Simulation summary

Q: What does r²SCAN+D3(BJ)-ATM give for the (100) surface of HfTiGeSi3 (C2) (4.3 Å film)?
A: The electronic density of states near the Fermi level (within about 0.2 eV) is 0.470 states/eV per atom.

Q: What does LDA give for VMn (Pm$\bar{3}$m)?
A: The cell volume per atom is 11.1 Å3/atom.
When VMn (Pm-3m) is measured, the volume is 12.19 Å³/atom (diffraction).

Q: What does r²SCAN give for Pt on the Ir site in A15 Mo$_{3}$Ir (12.5% Pt)?
A: The length of lattice vector a is 4.976 Å, the mean dopant–neighbour distance over the 12 closest atoms is 2.793 Å and the per-atom volume change ΔV/V$_{0}$ is 0.087 %.

Q: What does PBEsol give for the (001) surface plane of low cristobalite (silicon dioxide) (7.0 Å film)?
A: The mean nearest-neighbor separation is 1.584 Å, the slab thickness between the outermost nuclei is 6.076 Å and the separation of the closest pair of atoms is 1.520 Å.

Q: What does PBE give for the (100) surface of orthorhombic MgSiN2 (Pna21) (7.9 Å film)?
A: The ionisation energy is 4.61 eV.

Q: What does r²SCAN give for a neutral Os vacancy in LaOs$_{4}$As$_{12}$ (Im$\bar{3}$) (34-atom cell)?
A: The mean outward NN displacement Δr around the defect is -0.013 Å and the displacement d$_{max}$ of the most displaced host atom is 0.032 Å.

Task: estimate the PET-MAD-S 1.6 (machine-learned potential) result for a neutral Os vacancy in CsOs2O6 (I41/amd) (36-atom cell, from the pure elements).
Answer: formation energy E$_{f}$ 4.18 eV

Q: What does rev-vdW-DF2 give for FeB-type titanium monosilicide?
A: The electronic density of states near the Fermi level (within about 0.2 eV) is 0.312 states/eV per atom.

Task: estimate the PBEsol result for a free-standing 2D crystal of GeSb$_{2}$Se$_{2}$Te$_{2}$ (R3m) (1 layer).
Answer: computed min. direct gap 0.551 eV

Q: What does PBEsol give for Li$_{2}$ScBiS$_{4}$ (C2/m)?
A: The wavenumber of the lowest-lying optical phonon at the Brillouin zone centre (negative if imaginary) is 75.63 cm^-1.

Q: What does rSCAN give for BSbO$_{4}$ (100) (I$\bar{4}$) (9.6 Å film)?
A: The computed min. direct gap is 3.198 eV.

Task: estimate the PBEsol result for Al on the Sn site (site 2 of 2) in SnSi$_{4}$ (Cm) (1 in 6) (remark: doubtful).
Answer: cell spin magnetic moment 0.154 Bohr magnetons and max. atomic spin moment m$_{s}$ 0.012 Bohr magnetons

Q: What does PBE+D3 give for the (100) surface of ZnSnO3 (C2/m) (10.4 Å film)?
A: The electron affinity is 5.14 eV.

Q: What does BLYP+D3(BJ) give for Se on the P site (site 1 of 3) in In$_{4}$Ga$_{2}$P$_{3}$As$_{3}$ (P3m1) (11.1% Se)?
A: The computed E$_{gap}$ (HOMO-LUMO) is 0.000 eV.

Q: What does vdW-DF-cx give for S on the As site in Al$_{2}$SbAs (P$\bar{4}$m2) (1 in 8) (remark: doubtful: it includes the strain energy of another functional's geometry)?
A: The energy of substitution is 0.12 eV.

Task: estimate the PBEsol result for Fe$_{3}$Sn (0001) (P6$_{3}$/mmc) (8.5 Å film).
Answer: vacuum work function 4.64 eV

Task: estimate the PBE+D3 result for a free-standing 2D crystal of GeSSe (P3m1) (1 layer) (remark: doubtful).
Answer: electron affinity 5.84 eV

Task: estimate the PBEsol result for WMoSi$_{4}$ (010) (P2$_{1}$/m) (9.0 Å film).
Answer: vacuum work function 4.38 eV

Task: estimate the PBEsol result for a neutral Li interstitial in 1T-LiTiS2 (P-3m1) (36-atom cell, from the pure elements).
Answer: formation energy E$_{f}$ -0.09 eV

Q: What does PET-OMat-S (machine-learned potential) give for BiInS$_{3}$ (010) (P2$_{1}$/m) (7.7 Å film)?
A: The surface energy γ is 0.27 J m-2.

Task: estimate the PBEsol result for a neutral In vacancy in zinc-blende InAs (F-43m) (32-atom cell).
Answer: computed E$_{gap}$ (HOMO-LUMO) 0.000 eV

Q: What does PBEsol give for distrontium cuprate (010) (Immm) (4.0 Å film)?
A: The electronic density of states near the Fermi level (within about 0.2 eV) is 0.709 states/eV per atom.

Task: estimate the PBEsol result for rock-salt tantalum monocarbide.
Answer: electronic density of states near the Fermi level (within about 0.2 eV) 0.309 states/eV per atom and average Fermi velocity 9.770 10⁵ m/s

Task: estimate the PBEsol result for MgHg$_{2}$ (110) (I4/mmm) (13.8 Å film).
Answer: vacuum work function 3.37 eV

Q: What does PBEsol give for a free-standing 2D crystal of Pb$_{3}$I$_{5}$Cl?
A: The average in-plane Young's modulus Y$_{2D}$ is 13.45 N/m.

Task: estimate the BLYP result for GeSi$_{2}$ (001) (C2/c) (9.7 Å film, hydrogen-capped).
Answer: electron affinity 3.44 eV

Task: estimate the RPBE result for wurtzite boron nitride (10$\bar{1}$0) (6.6 Å film).
Answer: computed electronic band gap 4.58 eV
Experiment gives bulk BN (hexagonal, P63/mmc) a band gap of 6.4 eV (approximate).

Task: estimate the PBEsol result for Sc3GaB5Al3N12 (P31m).
Answer: formation energy -0.92 eV atom⁻¹

Q: What does HSEsol give for indium monotelluride-I (100) (12.9 Å film)?
A: The computed electronic band gap is 0.71 eV.
Experimentally, bulk InTe (tetragonal TlSe-type, I4/mcm) has a band gap of 0.4 eV (77 K, scanning tunnelling spectroscopy).

Task: estimate the revTPSS result for Sb on the Pt site in LiPtF$_{6}$ (R$\bar{3}$) (1 in 4) (remark: doubtful: it includes the strain energy of another functional's geometry).
Answer: energy of substitution -7.13 eV

Task: estimate the PBE result for a neutral In-on-Ni antisite defect in L21 Ni$_{2}$MnIn (32-atom cell).
Answer: mean outward NN displacement Δr around the defect 0.127 Å and displacement d$_{max}$ of the most displaced host atom 0.141 Å

Q: What does PBEsol give for TaNbO$_{5}$ (010) (Cm) (7.7 Å film)?
A: The ionisation energy is 6.50 eV.